## SrTiO3 (Amm2)
HSE06 results
calculated band gap: 3.33 eV
observed: SrTiO3 (Pm-3m): band gap = 3.2 eV (bulk)

## F₃Pd₄S₅ (Imm2, no. 44)
PBE results
longest distance from S to its first shell of neighbours: 2.503 Å

## manganese indium aluminum carbide Mn₄InAlC₂ (P6̄m2, no. 187)
PBE results
density: 6.688 g/cm³
mean distance to the nearest neighbour: 2.174 Å
lattice constant a: 2.946 Å
lattice constant c: 12.74 Å
mean distance from the Mn site to its 3 nearest neighbours: 1.986 Å

## silver tantalum niobium oxide Ag₂TaNbO₆ (R3, no. 146)
PW91 results
hole mass (harmonic mean over directions): 1.838 m_e

## tantala (Cmmm, no. 65), -1.2% biaxial strain in the (010) plane
PET-MAD-S 1.6 (machine-learned potential) results
volume: 13.6 Å³ per atom
observed: unstrained Ta2O5 (Pmmm): volume = 12.73 Å³/atom (diffraction)

## hafnium tungsten nitride HfWN₂ (P6̄, no. 174)
SevenNet-l3i5 (machine-learned potential) results
lowest optical phonon at the zone centre (negative if imaginary): 90.86 cm⁻¹

## Zr3NbMo2N6 (Cm), +1% biaxial strain in the (010) plane
r2SCAN+rVV10 results
density of states within about 0.4 eV of the Fermi level: 0.244 states/eV per atom

## HfS₂Se₂Sn (P2/m, no. 10)
HSE06 results
calculated band gap: 0.27 eV